Calculations on Ni4Sn2As2O13 (space group Imm2) with PBE+U yield a formation energy of -1.48 eV/atom.

With GGA-PBEsol, we obtain for CuZr (space group Cm) ((100) plane strained biaxially by +2.4%, remaining dimensions unchanged) a mean distance to the nearest neighbour of 2.666 Å, a shortest distance from Cu to its first shell of neighbours of 2.571 Å and a longest distance from Cu to its first shell of neighbours of 3.209 Å.

With MACE-MPA-0 (machine-learned potential), we obtain for Ga4PAsSb2 (space group Cm) (-2% biaxial strain in the (001) plane) a volume of 25.2 Å³/atom.

Calculations on CoNi3Si4 (space group R3) with PET-OMat-S (machine-learned potential) yield a formation energy of -0.45 eV/atom.

Calculations on PdNiSi2 (space group Pmn2_1) (-3% (100) biaxial strain) with DFT-LDA yield a density of states within about 0.2 eV of the Fermi level of 0.241 states/eV per atom.

With HSE06@PBE, we obtain for ordered GaSe0.25S0.75 (space group P3m1) ((0001) plane strained biaxially by +1.6%, remaining dimensions unchanged) a calculated smallest direct gap of 1.802 eV.

Calculations on Pb2Ti2P3F3 (space group Pmmm) with GGA-PBEsol yield a lattice constant a of 3.925 Å, a lattice constant b of 4.951 Å, a lattice constant c of 8.923 Å, a density of 6.322 g/cm³, a mean distance to the nearest neighbour of 2.330 Å and a shortest distance from Pb to its first shell of neighbours of 2.870 Å.

With GGA-PBEsol, we obtain for LiCaP (space group P-62m) a volume of 18.8 Å³/atom.

With PBE+D3(BJ), we obtain for Ta2N2PF (space group Pc) a formation energy of -1.22 eV/atom.

Experiment gives SnO2 (P42/mnm) a band gap of 3.7 eV (rutile). Calculations on rutile SnO2 with HSEsol yield a calculated smallest direct gap of 2.270 eV.

Calculations on an ultrathin sheet of ordered W0.5Mo0.5SSe with GGA-PBEsol yield a calculated band gap of 1.48 eV.

In the lab, YNbO4 (C2/c) shows an optical gap of 4.3 eV (luminescence excitation spectrum). Calculations on YNbO4 (space group P-4m2) with HSE03 yield a calculated smallest direct gap of 3.162 eV.

With HSE06 hybrid DFT, we obtain for CdSnO2 (space group I4mm) (at the lattice parameters of MgSnO2) a calculated band gap of 1.80 eV.

With DFT-LDA, we obtain for Fe3CoS2Se2 (space group Pm) ([100] axis strained by -3%, remaining dimensions unchanged) a calculated band gap of 0.00 eV.

With PET-OMat-S+D3(BJ) (machine-learned potential), we obtain for ordered Hf0.5Zr0.5SSe (space group Pm) a volume of 23.0 Å³/atom.

In experiments on TiCrP (P-62m) at ambient pressure, a = 6.4, c = 3.29 Å (diffraction). Calculations on TiCrP (space group P-62m) (at 15 gigapascals) with r2SCAN meta-GGA yield a lattice constant a of 6.266 Å, a lattice constant c of 3.152 Å, a density of 6.082 g/cm³, a mean distance to the nearest neighbour of 2.349 Å, a shortest distance from P to its first shell of neighbours of 2.245 Å and a longest distance from P to its first shell of neighbours of 2.473 Å.

Calculations on ordered Ge0.7Si0.3 (space group R3m) with GGA-PBEsol yield a calculated smallest direct gap of 0.338 eV.

With r2SCAN meta-GGA, we obtain for InAlO3 (space group R3c) (remark: doubtful) a hole mass (harmonic mean over directions) of 2.759 m_e.

Calculations on MgZn7S8 (space group Pm) with HSE06@PBE yield a calculated band gap of 3.52 eV.

In the lab, PtSe2 (layered, P-3m1) shows a C33 of 31.8 GPa (film, low-frequency Raman and coherent phonon spectroscopy). Calculations on 1T-PtSe2 (space group P-3m1) (at the lattice parameters of PtS2) with rev-vdW-DF2 yield an elastic constant C13 of 94.77 GPa, an elastic constant C33 of 121.8 GPa, an elastic constant C44 of 75.02 GPa and a Poisson's ratio (Hill average) of 0.319.

Calculations on Hg2ZnS3 (space group I-4m2) with Stillinger-Weber (force field) yield a bulk modulus of 75 GPa.

With GGA-PBEsol, we obtain for ordered Zn3Sn0.5Ge0.5 (space group Pmm2) (at the lattice parameters of Cu6SnGe) a density of states within about 0.2 eV of the Fermi level of 0.292 states/eV per atom.

Calculations on ordered YIn0.5Al0.5N2 (space group P2/m) with GGA-PBEsol yield a shear modulus (Hill average) of 90.40 GPa, a Young's modulus (Hill average) of 233.0 GPa, a Poisson's ratio (Hill average) of 0.289, a longitudinal speed of sound in a polycrystal of 6.954 km/s and a transverse speed of sound in a polycrystal of 3.789 km/s.

In experiments on unstrained ZnSe (wurtzite, P63mc), a = 4.01, c = 6.54 Å and the density is 5.266 g/cm³. With GGA-PBEsol, we obtain for wurtzite ZnSe (+1% (0001) biaxial strain) a lattice constant a of 4.020 Å, a lattice constant c of 6.500 Å, a density of 5.271 g/cm³, a mean distance to the nearest neighbour of 2.449 Å, a shortest distance from Zn to its first shell of neighbours of 2.449 Å and a longest distance from Zn to its first shell of neighbours of 2.455 Å.